Calculated properties

W$_{12}$Al$_7$AuO$_{48}$ (P1) | r2SCAN | magnetization M 0.00 μB per atom
alpha-CaAlF5 (C2/c) | r2SCAN | V/N 13.1 Å3/atom; vs measured: volume = 13.09 Å³/atom (diffraction)
BaNd2S4 (Pnma), (001) surface | r2SCAN+rVV10 (remark: 4f levels left out) | ionization energy 6.01 eV
AlZnMgNaTe$_4$ (Pc), (210)-oriented surface | r2SCAN | E$_{surf}$ 0.28 J/m2
Ga-III (I4/mmm) | r2SCAN | formation energy from the elements 0.13 eV atom⁻¹
Ru$_2$SrO$_8$ (I$\bar{4}$) | HSE06 | computed direct band gap 1.37 eV
AlPSeS3 (P-4) | HSE06+D3 | computed direct band gap 2.76 eV | density ρ 2.93 g cm⁻³
hexagonal GaS | DD-r2SCANH with spin-orbit coupling | computed electronic band gap 2.72 eV; vs measured: band gap = 2.4 eV (approximate)
Au$_4$Ta$_5$C$_3$ (R$\bar{3}$m) | r2SCAN | density ρ 16.31 g cm⁻³ | energy relative to competing phases 35 meV/atom | cohesive energy (E$_{coh}$) 6.79 eV atom⁻¹ | density of states at the Fermi level 0.56 per eV per atom
Sr$_8$Ca$_8$Y$_7$Ru$_8$O$_{48}$B (P1) | r2SCAN | magnetization M 0.00 μB per atom
V$_2$Ta$_3$AgO$_{13}$ (R$\bar{3}$c) | r2SCAN+rVV10 | density ρ 6.96 g cm⁻³ | energy relative to competing phases 47 meV/atom | cohesive energy (E$_{coh}$) 6.60 eV atom⁻¹
Cu$_3$LiSiTe$_2$Se$_2$ (Pnma) | r2SCAN | V/N 21.5 Å3/atom
Ga$_2$AgNaO$_4$ (P2$_1$), (201)-oriented surface | r2SCAN | ionization energy 5.35 eV
TaBa$_3$RbO$_6$ (R$\bar{3}$c) | r2SCAN | density ρ 6.53 g cm⁻³ | energy relative to competing phases 0 meV/atom | cohesive energy (E$_{coh}$) 5.79 eV atom⁻¹
Pt$_5$RuNi$_6$ (P4/mmm) | r2SCAN (remark: the magnetic order is undecided) | magnetization M 0.41 μB per atom
Re$_7$CN$_2$ (P6$_3$/mmc) | r2SCAN | density ρ 18.97 g cm⁻³ | energy relative to competing phases 77 meV/atom | cohesive energy (E$_{coh}$) 7.02 eV atom⁻¹
Ni$_5$Sb$_4$O$_{15}$ (P$\bar{3}$) | r2SCAN | modulus of rigidity (G) 102 GPa | E 261 GPa
rhombohedral GeTe | vdW-DF3-opt2 | magnetization M 0.00 μB per atom
Co$_4$La$_3$Si$_3$BI (Imm2) | r2SCAN | density ρ 6.20 g cm⁻³ | energy relative to competing phases 57 meV/atom | cohesive energy (E$_{coh}$) 5.04 eV atom⁻¹ | density of states at the Fermi level 0.44 per eV per atom
B27 FeB, (210)-oriented surface | RPBE | non-dissociative N$_2$ adsorption energy with the RPBE functional -0.17 eV
Hf$_5$La$_3$TlSe$_3$S$_{10}$ (C2/m) | r2SCAN | density ρ 6.37 g cm⁻³ | cohesive energy (E$_{coh}$) 5.69 eV atom⁻¹ | density of states at the Fermi level 0.28 per eV per atom
Cu$_4$MgSc$_5$ (P4/m), (111)-oriented surface | r2SCAN | E$_{surf}$ 1.46 J/m2
Sb$_3$AsS$_6$ (P2$_1$), NSP calculation | r2SCAN+rVV10 | V/N 24.4 Å3/atom
Sn$_2$Ti$_2$La$_2$C (I4/mmm) | r2SCAN | V/N 23.2 Å3/atom